PBE+D3(BJ) predicts that GaInP₂ [P3m1] has an atomic volume of 23.3 A^3/atom.
PBE gives WSiO₄ [F4̄3m] (under 1.5 GPa) an atomic volume of 22.2 A^3/atom.
PBEsol gives LuRh₂Mn [Fm3̄m] an atomic volume of 15.7 A^3/atom.
MACE-MPA-0 (machine-learned potential) predicts that VTiNbTaO₈ [Cm] has an atomic volume of 13.5 A^3/atom.
PET-MAD-S 1.6 (machine-learned potential) predicts that Al₄As₃PO₁₆ [I4̄] (uniaxial strain ∥ [001]: +3%) has an atomic volume of 16.2 A^3/atom.
SevenNet-0 (machine-learned potential) gives WC-type NbN [P-6m2] (+0.75% biaxial strain in the (0001) plane) an atomic volume of 11.2 A^3/atom. Measurements on unstrained NbN (P-6m2) find a volume of 10.44 Å³/atom (diffraction).
LDA predicts that Ge₂Sb₂Se₅ [Cm] has an atomic volume of 24.8 A^3/atom.
MACE-MPA-0 (machine-learned potential) predicts that Sn₂Co₂Cu₃Ag [Amm2] has an atomic volume of 14.6 A^3/atom.
PET-OMAD-S (machine-learned potential) gives C54 titanium disilicide [Fddd] ((001) biaxial strain, ε = +2.25%) an atomic volume of 14.3 A^3/atom. Measurements on unstrained TiSi2 (Fddd) find a volume of 14.14 Å³/atom (diffraction).
PET-OMAD-S (machine-learned potential) predicts that Ba3Al2Si2 [Immm] has an atomic volume of 30.2 A^3/atom. Experimentally, Ba3Al2Si2 (Immm) has a volume of 29.86 Å³/atom (diffraction).
LDA gives cubic zirconium oxide [Fm3̄m] an atomic volume of 10.7 A^3/atom. As measured, ZrO2 (Fm-3m) has a volume of 10.99 Å³/atom (diffraction).
LDA gives InBPAs [P3m1] an atomic volume of 18.7 A^3/atom.
PET-MAD-S 1.6+D3(BJ) (machine-learned potential) gives Ga₃InSe₃S [P3m1] ((0001) biaxial strain, ε = -1.6%) an atomic volume of 24.1 A^3/atom.
PBE gives AlNiIrRh [R3m] an atomic volume of 13.6 A^3/atom.
r²SCAN predicts that BiLi [P4/mmm] has an atomic volume of 24.1 A^3/atom.
PET-OMat-S (machine-learned potential) predicts that Na₂H₂PCl [Pm] has an atomic volume of 18.7 A^3/atom.
PBEsol gives CoRe₆Mo [P6̄m2] an atomic volume of 14.1 A^3/atom.
Tersoff (force field) gives Ge5Si3 [P3m1] (-0.8% uniaxial strain along [1-100]) an atomic volume of 21.5 A^3/atom.
WC gives Pt₇Si₄ [P6̄m2] an atomic volume of 15.5 A^3/atom.
PBEsol gives Hf2PtNiSn2 [R3m] (+1.5% biaxial strain in the (0001) plane) an atomic volume of 20.0 A^3/atom.
PBE gives Sc2InN3 [P-3m1] (at 3 GPa) an atomic volume of 11.8 A^3/atom.
PBE gives Ga₅In₂As₇ [P1] (remark: doubtful: it relaxed to a cell whose proportions differ from the given one's by over 8%) an atomic volume of 25.3 A^3/atom.
r²SCAN predicts that ZrGeO4 [P21] has an atomic volume of 10.6 A^3/atom. When ZrGeO4 (I41/a) is measured, the volume is 10.41 Å³/atom (diffraction).
SevenNet-l3i5 (machine-learned potential) predicts that Ag₄SrSb₂ [R3̄m] has an atomic volume of 24.1 A^3/atom. As measured, it has a volume of 23.19 Å³/atom (295 K, diffraction).
PET-MAD-S 1.6 (machine-learned potential) predicts that zinc-blende cuprous chloride [F4̄3m] (initial structure: zinc blende) has an atomic volume of 19.1 A^3/atom. Experimentally, CuCl (F-43m) has a volume of 19.90 Å³/atom (diffraction).
PBE predicts that MnGe₄Se₂Te₃ [I4mm] (uniaxial strain ∥ [001]: -1%) has an atomic volume of 24.9 A^3/atom.
PBEsol predicts that fluorite cadmium(II) fluoride has an atomic volume of 13.1 A^3/atom. Measurements on CdF2 (Fm-3m) find a volume of 13.03 Å³/atom (diffraction).
PET-MAD-S 1.6 (machine-learned potential) gives Ta3WC2 [P-3m1] (P-3m1 order with 25% unlike pairs) an atomic volume of 13.4 A^3/atom.
EAM (force field) predicts that CsCl-type nickel titanium (under 9 GPa) has an atomic volume of 13.3 A^3/atom. Measurements on TiNi (P21/m) at ambient pressure find a volume of 13.73 Å³/atom (diffraction).
r²SCAN gives Al₃Cu [C2/m] (uniaxial strain ∥ [100]: +1.2%) an atomic volume of 14.7 A^3/atom.
PET-OMat-S (machine-learned potential) gives TiSiO4 [Cmmm] (+1.6% biaxial strain in the (010) plane) an atomic volume of 9.6 A^3/atom.
PBE gives Ag₃PS₃ [R3c] an atomic volume of 22.2 A^3/atom.